Calculated properties

[MACE-MPA-0 (machine-learned potential)] Ca2Cd3ZnO6 in C2 (remark: without LO-TO splitting): highest phonon wavenumber at q = 0 (without LO–TO splitting) = 553 1/cm
[HSE06] PtPdSi in F-43m (remark: without LO-TO splitting): highest phonon wavenumber at q = 0 (without LO–TO splitting) = 320 1/cm
[r2SCAN] TiMo2Si2C5 in R3m, (0001) plane strained biaxially by +2%, remaining dimensions unchanged (remark: without LO-TO splitting): highest phonon wavenumber at q = 0 (without LO–TO splitting) = 759 1/cm
[r2SCAN] Co2Al2SnSi in Imma (remark: without LO-TO splitting): highest phonon wavenumber at q = 0 (without LO–TO splitting) = 405 1/cm
[PBEsol] Ba2NaO3 in Immm (remark: without LO-TO splitting): highest phonon wavenumber at q = 0 (without LO–TO splitting) = 498 1/cm
[r2SCAN] Bi2O2Se in I4/mmm, +3% equibiaxial strain in (100) (remark: without LO-TO splitting): highest phonon wavenumber at q = 0 (without LO–TO splitting) = 421 1/cm
[r2SCAN] TiAgCu4 in F-43m (remark: without LO-TO splitting): highest phonon wavenumber at q = 0 (without LO–TO splitting) = 357 1/cm
[HSE06] YSc2GaN4 in Pmm2, at the lattice parameters of YIn2GaN4 (remark: without LO-TO splitting): highest phonon wavenumber at q = 0 (without LO–TO splitting) = 620 1/cm
[SevenNet-l3i5 (machine-learned potential)] Ba2CaGeTe4 in P2/m (remark: without LO-TO splitting): highest phonon wavenumber at q = 0 (without LO–TO splitting) = 158 1/cm
[PBEsol] orthorhombic perovskite LaGaO3 (remark: without LO-TO splitting): highest phonon wavenumber at q = 0 (without LO–TO splitting) = 682 1/cm
[PBEsol] LiBiS2 in R-3m (remark: without LO-TO splitting): highest phonon wavenumber at q = 0 (without LO–TO splitting) = 572 1/cm
[PBEsol] CaAl2Te4 in P4/nbm (remark: without LO-TO splitting): highest phonon wavenumber at q = 0 (without LO–TO splitting) = 363 1/cm
[PET-OMAD-S (machine-learned potential)] In5PAs4 in I-4m2 (remark: without LO-TO splitting): highest phonon wavenumber at q = 0 (without LO–TO splitting) = 302 1/cm
[r2SCAN] SrClI in P4/nmm, at the lattice parameters of SrBrI (remark: without LO-TO splitting): highest phonon wavenumber at q = 0 (without LO–TO splitting) = 180 1/cm
[PBEsol] GeTe2 in Fdd2, -3% biaxial strain in the (001) plane (remark: without LO-TO splitting): highest phonon wavenumber at q = 0 (without LO–TO splitting) = 257 1/cm
[r2SCAN] Sr2MgAlIn2 in Cm, +1.5% axial strain in the [010] direction (remark: without LO-TO splitting): highest phonon wavenumber at q = 0 (without LO–TO splitting) = 232 1/cm
[PBEsol] CaZr2Ir2 in I4/mmm, +3% equibiaxial strain in (001) (remark: without LO-TO splitting): highest phonon wavenumber at q = 0 (without LO–TO splitting) = 230 1/cm
[PBEsol] GeSi6C in R3m, +2.4% uniaxial strain along [1-100], other dimensions held (remark: without LO-TO splitting): highest phonon wavenumber at q = 0 (without LO–TO splitting) = 726 1/cm
[PBEsol] TiV3CN3 in Pm-3m (remark: without LO-TO splitting): highest phonon wavenumber at q = 0 (without LO–TO splitting) = 605 1/cm
[HSE06] Zn2Cd2OTe3 in C2 (remark: without LO-TO splitting): highest phonon wavenumber at q = 0 (without LO–TO splitting) = 444 1/cm
[HISS] WIrTiAl in F-43m (remark: without LO-TO splitting): highest phonon wavenumber at q = 0 (without LO–TO splitting) = 338 1/cm
[PET-OMat-S (machine-learned potential)] Mg3Cu3In in R-3m (remark: without LO-TO splitting): highest phonon wavenumber at q = 0 (without LO–TO splitting) = 290 1/cm
[r2SCAN] Ga2Al2PAs3 in Fmm2, +1.5% equibiaxial strain in (001) (remark: without LO-TO splitting): highest phonon wavenumber at q = 0 (without LO–TO splitting) = 408 1/cm
[PBEsol] delafossite CuAlO2 in R-3m (remark: without LO-TO splitting): highest phonon wavenumber at q = 0 (without LO–TO splitting) = 752 1/cm [experimental value: highest zone-centre phonon 767 cm⁻¹ (delafossite, powder, Raman spectroscopy)]
[HSE06] CdZnGeO4 in Pmc21 (remark: doubtful: it relaxed to a cell whose proportions differ from the given one's by over 8%; without LO-TO splitting): highest phonon wavenumber at q = 0 (without LO–TO splitting) = 762 1/cm
[r2SCAN] Ga2AlB2P5 in Cm, at the lattice parameters of Ga2AlB2As5 (remark: without LO-TO splitting): highest phonon wavenumber at q = 0 (without LO–TO splitting) = 606 1/cm
[PBEsol] InGa2AlP4 in C2/m, at the lattice parameters of InGa2AlAs4 (remark: without LO-TO splitting): highest phonon wavenumber at q = 0 (without LO–TO splitting) = 285 1/cm
[MACE-MPA-0 (machine-learned potential)] MgFeNi2C in P4/mmm, -1% axial strain in the [100] direction (remark: without LO-TO splitting): highest phonon wavenumber at q = 0 (without LO–TO splitting) = 534 1/cm
[HSE06] NbNi in Pmma (remark: without LO-TO splitting): highest phonon wavenumber at q = 0 (without LO–TO splitting) = 250 1/cm
[PET-MAD-S 1.6 (machine-learned potential)] Sn5S3Se2 in R-3m (remark: without LO-TO splitting): highest phonon wavenumber at q = 0 (without LO–TO splitting) = 222 1/cm
[PET-MAD-S 1.6 (machine-learned potential)] Ga5N4Sb in R3m (remark: without LO-TO splitting): highest phonon wavenumber at q = 0 (without LO–TO splitting) = 696 1/cm
[MACE-MPA-0 (machine-learned potential)] NaLa2AgTe4 in P2/m (remark: without LO-TO splitting): highest phonon wavenumber at q = 0 (without LO–TO splitting) = 157 1/cm